Computed values

SrAlO3 (Pm-3m) by WC → N(E) within ~0.2 eV of E_F 0.765 states/eV per atom
TiPt2Ga (P63/mmc) by mBEEF → N(E) within ~0.2 eV of E_F 0.460 states/eV per atom
Ru2Co2Ni (P2/m, #10), -3% (001) biaxial strain, out-of-plane dimension fixed by rev-vdW-DF2 → N(E) within ~0.2 eV of E_F 1.248 states/eV per atom, DOS spin polarization near E_F -25.15 %, highest spin moment of any atom 1.648 Bohr magnetons
HfNb2Mo3 (Cmmm, #65) by mBEEF → N(E) within ~0.2 eV of E_F 0.861 states/eV per atom
V2CrFe (Fm-3m, #225) by DFT-LDA → N(E) within ~0.2 eV of E_F 0.546 states/eV per atom, average Fermi velocity 2.579 10⁵ m/s
W2TiSi2C5 (R3m, #160), +1% strain applied along the [0001] axis by MS1 → N(E) within ~0.2 eV of E_F 0.331 states/eV per atom
Co2TiAl (P4/mmm, #123) by PBEsol+SOC → N(E) within ~0.2 eV of E_F 0.641 states/eV per atom, highest spin moment of any atom 0.426 Bohr magnetons, maximum absolute site-resolved orbital moment m_orb 0.013 Bohr magnetons [experiment: Co2TiAl (Fm-3m): ordered moment 0.35 μB (for Co)]
NbW3 (Immm, #71), at a pressure of 6 GPa by HSE06 hybrid DFT → N(E) within ~0.2 eV of E_F 0.300 states/eV per atom, average Fermi velocity 9.239 10⁵ m/s
Nb2W (I4/mmm) by mBEEF → N(E) within ~0.2 eV of E_F 0.910 states/eV per atom, average Fermi velocity 5.523 10⁵ m/s
Nb3Co4Zn (R-3m, #166), fixed Cr3Co4Zn cell by GGA-PBEsol → N(E) within ~0.2 eV of E_F 0.951 states/eV per atom
NbCu2Pt (P4/mmm, #123) by PBEsol+SOC → N(E) within ~0.2 eV of E_F 1.195 states/eV per atom, average Fermi velocity 2.888 10⁵ m/s
Ta8Ir (I4/mmm) by rev-vdW-DF2 → N(E) within ~0.2 eV of E_F 0.889 states/eV per atom
CaCuGeSi2 (I4mm, #107), fixed CaPtGeSi2 cell by MS2 → N(E) within ~0.2 eV of E_F 0.206 states/eV per atom
ZrTiAu (I4mm, #107) by r2SCAN+SOC → N(E) within ~0.2 eV of E_F 0.471 states/eV per atom, average Fermi velocity 3.600 10⁵ m/s
CeAu2Al (Fm-3m, #225), fixed CeAu2In cell by GGA-PBEsol (remark: doubtful: the average over energy may be far from the value at the Fermi level itself, and can even change the other way) → N(E) within ~0.2 eV of E_F 1.844 states/eV per atom
ZrIn2Ga (I4/mmm), at 1 GPa by GGA-PBEsol → N(E) within ~0.2 eV of E_F 0.296 states/eV per atom, average Fermi velocity 7.288 10⁵ m/s
ZrTiAl6 (P4/mmm) by SCAN (remark: doubtful) → N(E) within ~0.2 eV of E_F 0.529 states/eV per atom
CaZnGa3 (I-4m2, #119) by MS2 → N(E) within ~0.2 eV of E_F 0.197 states/eV per atom
Ta2MoIr (Fm-3m) by rVV10 → N(E) within ~0.2 eV of E_F 0.768 states/eV per atom, average Fermi velocity 4.069 10⁵ m/s
MgLaNi2Ge2 (P-3m1, #164), fixed MgLaNi2Si2 cell by GAM → N(E) within ~0.2 eV of E_F 0.580 states/eV per atom
ordered Ga0.25Al0.75As (P-3m1, #164) by HSE12s → N(E) within ~0.2 eV of E_F 0.211 states/eV per atom
infinite-layer SrCuO2 (P4/mmm), +2.25% uniaxial strain along [100] by HSE06 hybrid DFT → N(E) within ~0.2 eV of E_F 0.143 states/eV per atom, strain energy 3.415 meV per atom, σ_uniaxial (tensile > 0) 3.599 GPa
Mg3CuS3Se (Cm) by r2SCAN+SOC → N(E) within ~0.2 eV of E_F 0.533 states/eV per atom
ordered SnSi1.5Ge0.5C2 (I-4m2, #119) by revTPSS → N(E) within ~0.2 eV of E_F 0.141 states/eV per atom
Y4PdZn (P4/mmm) by GGA-PBEsol → N(E) within ~0.2 eV of E_F 1.205 states/eV per atom, G_Hill 29.48 GPa, VRH-averaged elastic modulus E 75.56 GPa, c11 98.60 GPa, c12 45.31 GPa, c13 40.17 GPa
LaY2In (P4/mmm, #123) by r2SCAN+D3(BJ)-ATM → N(E) within ~0.2 eV of E_F 0.941 states/eV per atom, average Fermi velocity 3.161 10⁵ m/s
Nb5Ta2 (R-3m, #166) by r2SCAN meta-GGA → N(E) within ~0.2 eV of E_F 1.383 states/eV per atom
NbOs3 (Pm-3m) by N12 → N(E) within ~0.2 eV of E_F 1.059 states/eV per atom, average Fermi velocity 4.881 10⁵ m/s
MgYLa2O (P4/mmm, #123) by HSEsol → N(E) within ~0.2 eV of E_F 0.723 states/eV per atom
CdTi (P-6m2, #187) by HSE06 hybrid DFT → N(E) within ~0.2 eV of E_F 0.466 states/eV per atom
MoVSi (P4/nmm) by SCAN → N(E) within ~0.2 eV of E_F 0.600 states/eV per atom
ThCr2Si2-type SrCo2Si2 (I4/mmm), +1% biaxial strain in the (001) plane by HSE12 → N(E) within ~0.2 eV of E_F 0.183 states/eV per atom, strain energy 2.237 meV per atom, average in-plane stress (tensile positive) 2.314 GPa